Simulation summary

tetragonal Zn₃PbS₄ (space group I4̄2m) | r2SCAN meta-GGA | ρ 4.839 g/cc | nearest-neighbor distance averaged over all atoms 2.407 angstrom | a-axis lattice constant 5.750 angstrom | c 11.03 angstrom | avg. distance from Zn to its 4 NNs 2.365 angstrom
cubic Mg₂Si (space group Fm3̄m), +3% shear strain between [001] and [110] | CHGNet 0.3.0 (machine-learned potential) | energy relative to the unstrained structure 0.366 meV atom⁻¹ | shear stress 0.200 GPa
tetragonal Pt₅PdHf₂ (space group I4/mmm) | PET-OMAD-S (machine-learned potential) | compression modulus 221 GPa
hexagonal HfGe₂ (space group P6₂22) | r²SCAN+SOC | volume 17.6 Å^3/atom [measured: HfGe2 (Cmcm): volume = 18.03 Å³/atom (diffraction)]
rhombohedral In₄AsBi₃ (space group R3m) | r2SCAN meta-GGA (remark: without LO-TO splitting) | ω_max(Γ) 195 cm^-1
triclinic MgLiBO₃ (space group P1̄), on the lattice of LiCdBO3 | HSE06+BSE | E_b (lowest direct exciton) 1.025 eV | BSE refractive index at 589 nm 1.693
tetragonal InNaCs₂Br₂Cl₄ (space group I4/mmm) | r2SCAN meta-GGA | Γ-point frequency of the computational cell's topmost phonon branch 260.5 cm^-1
orthorhombic CuAuCa (space group Imm2) | OFR2 | electronic DOS in a window of about ±0.2 eV centered on the Fermi energy 0.360 states/eV per atom
Y2ZrIr3 (space group P-3m1) | r2SCAN meta-GGA | volume 19.3 Å^3/atom
hexagonal MoWS₄ (space group P6̄m2), -2% uniaxial strain along [11-20] | BEEF-vdW (remark: without LO-TO splitting) | ω_max(Γ) 458 cm^-1
rhombohedral SnAg₂GeBr₆ (space group R3) | GGA-PBEsol (remark: without LO-TO splitting) | ω_max(Γ) 165 cm^-1
L12 Rh₃V | MACE-MPA-0 (machine-learned potential) | lowest optical phonon frequency at Γ (imaginary shown as negative) 127.9 cm^-1
MgV2O6 (space group C2/m), at 4 GPa | r2SCAN meta-GGA | lowest optical phonon frequency at Γ (imaginary shown as negative) 181.6 cm^-1 | isotropic average of the lattice thermal conductivity tensor at 300 K 6.376 W/mK | Tr(κ_L)/3 at 300 K with zero isotopic mass variance 6.395 W/mK
cubic PtCo₂Nb (space group Fm3̄m) | r²SCAN+SOC | computed band gap 0.00 eV
cubic CoFeTiSi (space group F4̄3m) | vdW-DF | computed band gap 0.00 eV
Zn6SnO8 (space group Fm-3m) | HSE06 hybrid DFT | computed band gap 2.91 eV